DFT results

Crystal & Symmetry & Functional & Remark & Result & expt. \\
\hline
InB5O8(OH)2 & C2 & r2SCAN meta-GGA & - & rate of change of the band gap with pressure 68.9 meV/GPa; calculated V(dE_g/dV) -13.5 eV; calculated volume deformation potential of the minimum direct band gap -13.2 eV; bulk modulus of elasticity 196 GPa & - \\
Be$_{3}$Mn$_{4}$Ge$_{3}$O$_{12}$S & P$\bar{4}$3n & r²SCAN+U & - & rate of change of the band gap with pressure 8.0 meV/GPa; calculated V(dE_g/dV) -0.90 eV; calculated volume deformation potential of the minimum direct band gap -0.88 eV; logarithmic derivative of the magnetic moment with respect to volume 0.07; bulk modulus of elasticity 112 GPa & - \\
Ba(OH)Cl·2H$_{2}$O & P4/nmm & r²SCAN+rVV10 & - & rate of change of the band gap with pressure -52.6 meV/GPa; calculated V(dE_g/dV) 1.61 eV; calculated volume deformation potential of the minimum direct band gap 1.61 eV; bulk modulus of elasticity 30.6 GPa & - \\
Sn$_{2}$IF$_{3}$ & C222$_{1}$ & r2SCAN meta-GGA & - & rate of change of the band gap with pressure -178 meV/GPa; calculated V(dE_g/dV) 2.28 eV; calculated volume deformation potential of the minimum direct band gap 2.00 eV; bulk modulus of elasticity 12.8 GPa & - \\
Ba$_{2}$Cd(BO$_{3}$)$_{2}$ & C2/m & r2SCAN meta-GGA & - & rate of change of the band gap with pressure 63.5 meV/GPa; calculated V(dE_g/dV) -5.20 eV; calculated volume deformation potential of the minimum direct band gap -5.20 eV; bulk modulus of elasticity 81.9 GPa & - \\
ordered Cs$_{0.8}$Rb$_{0.2}$H & R$\bar{3}$m & r²SCAN+rVV10 & - & rate of change of the band gap with pressure -115 meV/GPa; calculated V(dE_g/dV) 1.26 eV; calculated volume deformation potential of the minimum direct band gap 1.14 eV; bulk modulus of elasticity 10.9 GPa & - \\
ScAlCr$_{2}$S$_{6}$ & R3 & r2SCAN meta-GGA & - & rate of change of the band gap with pressure 11.3 meV/GPa; calculated V(dE_g/dV) -1.11 eV; calculated volume deformation potential of the minimum direct band gap -0.68 eV; logarithmic derivative of the magnetic moment with respect to volume 0.44; bulk modulus of elasticity 98.2 GPa & - \\
ZnNi$_{2}$AsO$_{6}$ & P1 & r²SCAN+U & - & rate of change of the band gap with pressure 3.1 meV/GPa; calculated V(dE_g/dV) -0.57 eV; calculated volume deformation potential of the minimum direct band gap -0.63 eV; logarithmic derivative of the magnetic moment with respect to volume 0.48; bulk modulus of elasticity 187 GPa & - \\
La4Ti3O12 & P-1 & r2SCAN meta-GGA & - & rate of change of the band gap with pressure -9.0 meV/GPa; calculated V(dE_g/dV) 1.14 eV; bulk modulus of elasticity 127 GPa & - \\
K$_{2}$BaPbBi$_{2}$ & Pmc2$_{1}$ & r²SCAN+rVV10 & - & rate of change of the band gap with pressure -6.8 meV/GPa; calculated V(dE_g/dV) 0.15 eV; calculated volume deformation potential of the minimum direct band gap -0.55 eV; bulk modulus of elasticity 21.6 GPa & - \\
B1 zinc oxide & - & r2SCAN meta-GGA & - & rate of change of the band gap with pressure 25.5 meV/GPa; calculated V(dE_g/dV) -4.92 eV; calculated volume deformation potential of the minimum direct band gap -8.97 eV; bulk modulus of elasticity 193 GPa & bulk modulus 202.5 GPa (powder, 300 K, high-pressure X-ray diffraction); ZnO (wurtzite, P63mc): pressure slope of the gap 24.7 meV/GPa (6 K, A valence band) \\
Ca$_{2}$Cu$_{2}$HfS$_{5}$ & C2/m & r2SCAN meta-GGA & - & rate of change of the band gap with pressure -40.9 meV/GPa; calculated V(dE_g/dV) 2.54 eV; calculated volume deformation potential of the minimum direct band gap 1.71 eV; bulk modulus of elasticity 62.2 GPa & - \\
CsSmCdTe$_{3}$ & Cmcm & r²SCAN+rVV10 & 4f levels left out & rate of change of the band gap with pressure -107 meV/GPa; calculated V(dE_g/dV) 2.15 eV; calculated volume deformation potential of the minimum direct band gap 1.04 eV; bulk modulus of elasticity 20.0 GPa & - \\
bixbyite aluminum oxide & - & r2SCAN meta-GGA & - & rate of change of the band gap with pressure 40.6 meV/GPa; calculated V(dE_g/dV) -9.54 eV; calculated volume deformation potential of the minimum direct band gap -9.19 eV; bulk modulus of elasticity 235 GPa & Al2O3 (R-3c): bulk modulus 250 GPa (ceramic, 293 K, 99.8% Al2O3, 0.2% MgO, 96% dense) \\
C16H20O & P21 & r²SCAN+rVV10 & - & rate of change of the band gap with pressure -243 meV/GPa; calculated V(dE_g/dV) 2.51 eV; calculated volume deformation potential of the minimum direct band gap 0.99 eV; bulk modulus of elasticity 10.3 GPa & - \\
Cr(C$_{3}$H$_{6}$O)$_{2}$(SCN)$_{2}$ & P$\bar{1}$ & r²SCAN+rVV10 & - & rate of change of the band gap with pressure -246 meV/GPa; calculated V(dE_g/dV) 3.00 eV; calculated volume deformation potential of the minimum direct band gap 3.00 eV; logarithmic derivative of the magnetic moment with respect to volume 0.09; bulk modulus of elasticity 12.2 GPa & - \\
Cs4Ag2SbP & Amm2 & r²SCAN+rVV10 & - & rate of change of the band gap with pressure -74.4 meV/GPa; calculated V(dE_g/dV) 1.40 eV; calculated volume deformation potential of the minimum direct band gap 0.83 eV; bulk modulus of elasticity 18.8 GPa & - \\
CoSnTeO$_{6}$ & P$\bar{3}$1c & r²SCAN+U & - & rate of change of the band gap with pressure 3.0 meV/GPa; calculated V(dE_g/dV) -0.39 eV; calculated volume deformation potential of the minimum direct band gap 0.48 eV; logarithmic derivative of the magnetic moment with respect to volume 0.01; bulk modulus of elasticity 130 GPa & - \\
Cr4OF11 & C2 & r²SCAN+U & - & rate of change of the band gap with pressure -2.4 meV/GPa; calculated V(dE_g/dV) 0.11 eV; logarithmic derivative of the magnetic moment with respect to volume 0.05; bulk modulus of elasticity 45.6 GPa & - \\
C$_{4}$H$_{6}$N$_{11}$NaO$_{2}$ & C2/c & r²SCAN+rVV10 & - & rate of change of the band gap with pressure -153 meV/GPa; calculated V(dE_g/dV) 2.86 eV; calculated volume deformation potential of the minimum direct band gap 3.39 eV; bulk modulus of elasticity 18.7 GPa & - \\
zinc selenide (ZnSe) & R3m & r2SCAN meta-GGA & - & rate of change of the band gap with pressure 66.1 meV/GPa; calculated V(dE_g/dV) -4.30 eV; calculated volume deformation potential of the minimum direct band gap -4.30 eV; bulk modulus of elasticity 65.0 GPa & ZnSe (F-43m): pressure slope of the gap 70 meV/GPa (direct gap E0), bulk modulus 62.4 GPa \\
cesium hexachlorogermanate (Cs$_{2}$GeCl$_{6}$) & Fm$\bar{3}$m & r²SCAN+rVV10 & - & rate of change of the band gap with pressure -111 meV/GPa; calculated V(dE_g/dV) 1.72 eV; calculated volume deformation potential of the minimum direct band gap 1.72 eV; bulk modulus of elasticity 15.4 GPa & - \\
K$_{2}$WOCl$_{5}$ & I4mm & r²SCAN+U+rVV10 & - & rate of change of the band gap with pressure -38.5 meV/GPa; calculated V(dE_g/dV) 0.72 eV; calculated volume deformation potential of the minimum direct band gap 0.72 eV; logarithmic derivative of the magnetic moment with respect to volume 0.09; bulk modulus of elasticity 18.7 GPa & - \\
bismuth triazide (Bi(N$_{3}$)$_{3}$) & P$\bar{1}$ & r²SCAN+rVV10 & - & rate of change of the band gap with pressure -128 meV/GPa; calculated V(dE_g/dV) 3.12 eV; calculated volume deformation potential of the minimum direct band gap 2.73 eV; bulk modulus of elasticity 24.5 GPa & - \\